{"compound": "Ge1 Mg2 P4 Sn1", "space_group": "#82", "method": "DFT (r2SCAN)", "bulk modulus B_0 [GPa]": 68}
{"compound": "CO2", "space_group": "P42/mnm", "system": "at 1 GPa", "method": "DD-r2SCANH", "computed band gap [eV]": 11.8}
{"compound": "Cl1 H1 O1 Sr1", "space_group": "#12", "method": "hybrid DFT (HSE06)", "computed E_g (direct) [eV]": 6.393}
{"compound": "Ag1 Au1 Ni1 Sn1", "space_group": "#156", "method": "DFT (r2SCAN)", "electronic density of states near the Fermi level (within about 0.2 eV) [states/eV per atom]": 0.360, "Fermi-surface average of v_F [10⁵ m/s]": 6.262}
{"compound": "krypton", "space_group": "#166", "method": "rVV10", "E − E_hcp [meV atom⁻¹]": 0.00}
{"compound": "Co1 In1 Sn1", "space_group": "#216", "method": "MS-PBEl", "formation energy per atom [eV per atom]": 0.0}
{"compound": "C3 Nb2 Ti2", "space_group": "#12", "method": "DFT (r2SCAN)", "crystal density [g/cm3]": 6.247, "mean NN distance [angstrom]": 2.131, "a-axis length [angstrom]": 10.20, "lattice parameter b [angstrom]": 3.118, "lattice constant c [angstrom]": 5.386, "cell angle beta (conventional cell) [degrees]": 99.57}
{"compound": "Al4 Ni1 Pt4 Ru1", "space_group": "#38", "method": "DFT (PBEsol)", "lowest Γ-point phonon frequency excluding acoustic modes (imaginary reported as negative) [1/cm]": 48.51}
{"compound": "BaCa2Sn4", "space_group": "Immm", "method": "DFT (r2SCAN)", "formation energy per atom [eV per atom]": -0.7}
{"compound": "Cd2 Pb2 S3 Te1", "space_group": "#99", "method": "hybrid DFT (HSE06)", "computed band gap [eV]": 0.6}
{"compound": "h-boron nitride", "space_group": "#194", "method": "rev-vdW-DF2", "cell volume per atom [Å^3/atom]": 9, "observed": "volume 9.04 Å³/atom (diffraction)"}
{"compound": "AlIn5P4Sb2", "space_group": "Cm", "method": "DFT (r2SCAN)", "crystal density [g/cm3]": 4.858, "mean NN distance [angstrom]": 2.546, "a-axis length [angstrom]": 15.90, "lattice parameter b [angstrom]": 4.252, "lattice constant c [angstrom]": 10.19, "cell angle beta (conventional cell) [degrees]": 106.0}
{"compound": "chalcopyrite ZnSnAs2", "space_group": "I-42d", "method": "MVS", "computed E_g (direct) [eV]": 1.493, "observed": "band gap 0.73 eV (chalcopyrite, at Γ)"}
{"compound": "Bi2 Ni1 Ru1 Ti2", "space_group": "#122", "method": "MACE-MPA-0 (machine-learned potential)", "remark": "without LO-TO splitting", "ω_max(Γ) [1/cm]": 230}
{"compound": "Co1 O6 Sr2 Ta1", "space_group": "#225", "method": "CHGNet 0.3.0 (machine-learned potential)", "cell volume per atom [Å^3/atom]": 13}
{"compound": "Al1 As1 In3 P2 Sb1", "space_group": "#46", "system": "-1% biaxial strain in the (001) plane", "method": "DFT (PBEsol)", "strain-induced change in total energy [meV atom⁻¹]": 1.399, "mean in-plane stress (negative in compression) [GPa]": -0.829}
{"compound": "yttrium oxide iodide", "space_group": "#129", "method": "HSE06+D3(BJ)", "computed E_g (direct) [eV]": 4.727}
{"compound": "C2 Cr2 Hf3 N3", "space_group": "#107", "method": "DFT (r2SCAN)", "cell volume per atom [Å^3/atom]": 11}
{"compound": "Hf1 Rh1 Sn1", "space_group": "#62", "method": "hybrid DFT (HSE06)", "cell volume per atom [Å^3/atom]": 19}
{"compound": "As2 O6 Ra1", "space_group": "#162", "system": "+2.4% uniaxial strain along [1-100]", "method": "DFT (r2SCAN)", "remark": "doubtful", "reciprocal of the direction-averaged inverse hole effective mass [m_e]": 2.297}
{"compound": "Ga2 Pu1", "space_group": "#191", "method": "DFT (r2SCAN)", "electronic density of states near the Fermi level (within about 0.2 eV) [states/eV per atom]": 0.922, "Fermi-surface average of v_F [10⁵ m/s]": 2.521, "electron spin polarization in an energy window around E_F [%]": 44.40, "highest spin magnetic moment among all atomic sites [μ_B]": 5.332}
{"compound": "C4H5N3O5", "space_group": "#2", "system": "-1.5% biaxial strain in the (001) plane", "method": "HSE06+D3", "cell volume per atom [Å^3/atom]": 10, "observed": "unstrained C4H5N3O5 (P-1): volume 9.84 Å³/atom (170 K, diffraction)"}
{"compound": "C2N2Te", "space_group": "Cmce", "system": "at 1.5 GPa", "method": "r2SCAN+D3(BJ)", "cell volume per atom [Å^3/atom]": 20}
{"compound": "Fe1 Ni1", "space_group": "#166", "method": "hybrid DFT (HSE06)", "electronic density of states near the Fermi level (within about 0.2 eV) [states/eV per atom]": 0.504, "electron spin polarization in an energy window around E_F [%]": -58.71, "highest spin magnetic moment among all atomic sites [μ_B]": 3.234, "observed": "Fe1 Ni1 (alloy, Fm-3m): ordered moment 2.6 μB (for Fe, neutron diffuse scattering)"}